Comparing methods with experiment: volume

C5H9NO6P2S (P-1): expt.: 9.87 Å³/atom (193 K, diffraction) | calculated: r2SCAN+rVV10 9.56 Å³/atom
Ce3Co11B4 (P6/mmm): expt.: 12.15 Å³/atom (diffraction) | calculated: r²SCAN 11.92 Å³/atom; GGA-PBE 11.95 Å³/atom
C8H4FN3O3 (P-1): expt.: 10.57 Å³/atom (293 K, diffraction) | calculated: r2SCAN+rVV10 9.86 Å³/atom
GdFeO3-type LaTiO3: expt.: 12.52 Å³/atom (diffraction) | calculated: r²SCAN 12.44 Å³/atom; HSE 12.46 Å³/atom; GGA-PBEsol 12.04 Å³/atom
Sn(NH2)2F2 (C2/m): expt.: 9.46 Å³/atom (293 K, diffraction) | calculated: DFT-LDA 8.693 Å³/atom; MACE-MPA-0+D3(BJ) (machine-learned potential) 9.638 Å³/atom; r2SCAN+rVV10 9.19 Å³/atom
CsGdMo2O8 (P2/c): expt.: 16.25 Å³/atom (300 K, diffraction) | calculated: r²SCAN 16.49 Å³/atom
Cd(C2H6OS)2(SCN)2 (P-1): expt.: 12.65 Å³/atom (293 K, diffraction) | calculated: r2SCAN+rVV10 11.93 Å³/atom
C4H8N4O2 (P-1): expt.: 8.91 Å³/atom (100 K, diffraction) | calculated: r2SCAN+rVV10 8.51 Å³/atom